GdRh2Si2 (No. 139)
functional: HSEsol
T_D: 474 K

Sr2YbNbO6 (P21/c)
functional: r2SCAN+D4
site-resolved spin magnetic moment of Yb: 0.94 μ_B

chalcopyrite zinc tin phosphide (No. 122), at the r2SCAN+rVV10 geometry
functional: DFT (r2SCAN)
optical dielectric constant: 10.5
measured: electronic permittivity 8.08 (chalcopyrite, 300 K)

L12-ordered CoPt3
functional: revPBE
G_iso: 86.8 GPa
isotropic Young's modulus: 230 GPa
ν_iso: 0.325
elastic constant C11: 305 GPa
elastic constant C12: 175 GPa
elastic constant C13: 175 GPa
measured: C11 297 GPa (L12 ordered (Cu3Au type), single crystal, 300 K, inelastic neutron scattering)

gray tin (tin)
functional: PET-MAD, harmonic, on a structure that the potential relaxed and DFT didn't
remark: without LO-TO splitting
ω_max(Γ): 180 cm⁻¹
measured: Sn (alpha (diamond cubic), Fd-3m): highest zone-centre phonon 196.7 cm⁻¹ (film, 300 K, Raman mapping)

orthorhombic tin(II) selenide (No. 62), at the r2SCAN+rVV10 geometry
functional: DFT (r2SCAN)
optical dielectric constant: 15.1
measured: electronic permittivity 18 (single crystal, along b, 295 K, far-infrared reflectance)

thulium orthoferrite (No. 62)
functional: HSEsol
remark: 4f moments left out
site-resolved spin magnetic moment of Fe: 3.94 μ_B

pyrochlore yttrium dititanate
functional: r2SCANh
elastic constant C33: 374 GPa
elastic constant C44: 109 GPa
elastic constant C66: 109 GPa
measured: C44 97.2 GPa (at room temperature, by resonant ultrasound spectroscopy, on a single crystal)

gamma-Ni31Si12
functional: PBE0
elastic constant C33: 298 GPa
elastic constant C44: 58.1 GPa
elastic constant C66: 66.5 GPa

Mn7SiO12 (I41/acd)
functional: RPBE
V/N: 11.0 A^3/atom
measured: volume 10.38 Å³/atom (diffraction)

rock-salt RbI (Fm-3m)
functional: rVV10
longitudinal velocity of sound: 2.40 km/s
shear sound velocity: 1.26 km/s
T_D: 103 K
measured: longitudinal speed of sound 2.245 km/s (298 K), transverse speed of sound 1.198 km/s (298 K), Debye temperature 103 K (0 K)

chromium germanium carbide MAX phase (No. 194)
functional: optB86b-vdW
bulk modulus B_0: 195 GPa
measured: bulk modulus 182 GPa (compression to 50 GPa)

full-Heusler Ni2HfSn (Fm-3m)
functional: BLYP
longitudinal velocity of sound: 4.13 km/s
shear sound velocity: 1.82 km/s
T_D: 237 K
measured: Debye temperature 280 K (calorimetric, low-temperature specific heat)

Au (Fm-3m)
functional: HSE06+D3
elastic constant C33: 204 GPa
elastic constant C44: 51.0 GPa
elastic constant C66: 51.0 GPa
measured: C44 42.3 GPa (single crystal, 298 K)

α-silver orthovanadate
functional: revPBE+D3
calculated electronic band gap: 0.86 eV

spinel FeV2O4
functional: BEEF-vdW
V/N: 10.8 A^3/atom
measured: volume 10.79 Å³/atom (diffraction)